Calculated properties

Mo<sub>7</sub>Co (space group Im-3m, #229) by PBEsol+DMFT => maximum PM-phase persistent d-shell moment 0.926 μ_B, max. instantaneous d moment 1.771 μ_B, mass enhancement m*/m 1.712
GeSb4S7 (space group P-3m1) by rev-vdW-DF2 => calculated energy gap 0.31 eV
SrLi2Pt (space group Cmcm) by HSE06 (remark: without LO-TO splitting) => highest phonon wavenumber at q = 0 (without LO–TO splitting) 380 1/cm
C<sub>4</sub>H<sub>12</sub>Cl<sub>2</sub>CoN<sub>20</sub> (space group P4nc, #104), at 16 GPa by r2SCAN => unit-cell parameter a 8.730 Å, unit-cell parameter c 7.775 Å, D<sub>calc</sub> 2.635 g/cc, mean nearest-neighbour (NN) spacing 1.210 Å, min. H–1NN distance 1.005 Å, first-shell H bond distance (max.) 1.024 Å [measured: C4H12Cl2CoN20 (P4nc) at ambient pressure: a = 9.739, c = 8.414 Å (153 K, diffraction)]
C<sub>4</sub>H<sub>4</sub>N<sub>6</sub>S<sub>2</sub> (space group C2/c, #15), at 2 GPa by MACE-MPA-0+D3(BJ) (machine-learned potential) (remark: doubtful: it relaxed to a cell whose proportions differ from the given one's by over 8%) => cell volume per atom 11.3 Å3/atom [measured: C4H4N6S2 (C2/c) at ambient pressure: volume 11.82 Å³/atom (293 K, diffraction)]
Au<sub>3</sub>Cd<sub>2</sub>AsO<sub>6</sub> (space group C2/m, #12), on the lattice of Ag3Cd2AsO6 by r2SCAN => calculated energy gap 0.00 eV
LuSc<sub>5</sub>Se<sub>4</sub>Te<sub>4</sub> (space group P-1, #2) by MACE-MPA-0 (machine-learned potential) => cell volume per atom 26.6 Å3/atom
RuBC (space group P2<sub>1</sub>/m, #11) by PBEsol => cell volume per atom 8.7 Å3/atom
Ni<sub>7</sub>AuSn<sub>8</sub> (space group P-3m1, #164) by PBEsol => bulk modulus B<sub>0</sub> 124 GPa
SrLi2Y3S6 (space group C2/m) by LDA => density of states N(E) averaged over approximately E<sub>F</sub> ± 0.4 eV 0.239 states/eV per atom
Au<sub>2</sub>Mn (space group I4/mmm, #139) by HSE06 (remark: doubtful: it includes the strain energy of another functional's geometry) => ΔH<sub>f</sub> -0.34 eV atom⁻¹
Ti<sub>7</sub>Bi (space group I4/mmm, #139) by rVV10 => calculated energy gap 0.00 eV
Rh<sub>4</sub>Ni<sub>5</sub> (space group I4/mmm, #139) by PBEsol => net spin moment 0.47 μB/atom
Hf<sub>2</sub>RuGe<sub>2</sub> (space group P4/mbm, #127) by PET-OMat-S (machine-learned potential) => bulk modulus B<sub>0</sub> 156 GPa
C<sub>6</sub>H<sub>10</sub>Cl<sub>4</sub>N<sub>4</sub>Pt (space group P-1, #2), at 1.5 GPa by rVV10 => cell volume per atom 11.5 Å3/atom [measured: C6H10Cl4N4Pt (P-1) at ambient pressure: volume 12.77 Å³/atom (293 K, diffraction)]
MgCd<sub>6</sub>ZnS<sub>8</sub> (space group P-42m, #111) by GLLB-SC => calculated minimum direct band gap 2.817 eV
Fe<sub>4</sub>IrCuGe<sub>2</sub> (space group P-4m2, #115) by MACE-MPA-0 (machine-learned potential) => lowest optical-branch frequency at the BZ center (negative for an imaginary mode) 86.47 1/cm
Mn<sub>8</sub>O (space group Fm-3m, #225) by vdW-DF-cx (remark: doubtful) => density of states N(E) averaged over approximately E<sub>F</sub> ± 0.2 eV 0.996 states/eV per atom, spin polarization near E<sub>F</sub> 37.29 %, maximum site-projected spin moment 2.020 μ_B
W<sub>3</sub>TaS<sub>8</sub> (space group P-6m2, #187) by GFN1-xTB (tight binding) => lowest optical-branch frequency at the BZ center (negative for an imaginary mode) 11.58 1/cm
SnGeSe2 (space group R-3m) by HSE06 => calculated energy gap 0.00 eV
Ca4AgAuO6 (space group Cmcm), at 20 GPa by M08-SO => calculated energy gap 5.41 eV
ordered GeSe<sub>0.5</sub>Te<sub>0.5</sub> (space group Pmn2<sub>1</sub>, #31), +2.4% biaxial strain in the (010) plane, other dimensions held by B1WC => calculated energy gap 1.26 eV
La<sub>4</sub>NiPdN<sub>4</sub> (space group Cmmm, #65) by SCAN (remark: doubtful: it includes the strain energy of another functional's geometry) => ΔH<sub>f</sub> -1.36 eV atom⁻¹
Mg<sub>2</sub>Cd<sub>2</sub>S<sub>3</sub>Se (space group Cmm2, #35) by WC (remark: doubtful: it includes the strain energy of another functional's geometry) => energy difference ΔE with respect to the Amm2 ordered configuration -0.752 meV per atom
Ba<sub>4</sub>Hf<sub>3</sub>Se<sub>10</sub> (space group I4/mmm, #139) by r2SCAN => D<sub>calc</sub> 6.188 g/cc, mean nearest-neighbour (NN) spacing 2.796 Å, unit-cell parameter a 5.207 Å, Hf-site bond length averaged over the 6 nearest neighbours 2.619 Å
HfZrAl4 (space group F-43m) by vdW-DF2 => density of states N(E) averaged over approximately E<sub>F</sub> ± 0.2 eV 0.369 states/eV per atom
RbKC2 (space group Pmm2) by HSE06 => D<sub>calc</sub> 2.301 g/cc, mean nearest-neighbour (NN) spacing 2.149 Å
Hf<sub>2</sub>NbGe<sub>2</sub> (space group P4/mbm, #127) by PET-OMat-S (machine-learned potential) => Hill shear modulus 89.95 GPa, modulus of elasticity (Hill average) 225.3 GPa, elastic constant C<sub>11</sub> 276.1 GPa, elastic constant C<sub>12</sub> 112.7 GPa, elastic constant C<sub>13</sub> 93.24 GPa, elastic constant C<sub>33</sub> 225.8 GPa
CdHg<sub>3</sub>S<sub>2</sub>TeSe (space group Imm2, #44), Imm2 order with 100% unlike pairs by PBEsol => energy difference ΔE with respect to the Amm2 ordered configuration -8.199 meV per atom
MgCd<sub>2</sub>Zn<sub>2</sub>O<sub>5</sub> (space group P1, #1), -3% biaxial strain in the (001) plane by SevenNet-0 (machine-learned potential) => elastic strain energy 7.264 meV per atom, mean in-plane stress σ<sub>∥</sub> (positive = tensile) -2.806 GPa
weberite-type La<sub>3</sub>NbO<sub>7</sub> (space group Pnma, #62), +1.2% biaxial strain in the (100) plane by optPBE-vdW => hole eff. mass (directional harmonic avg.) 3.277 mₑ
CaWF<sub>6</sub> (space group Fm-3m, #225) by r2SCAN-L => cell volume per atom 18.7 Å3/atom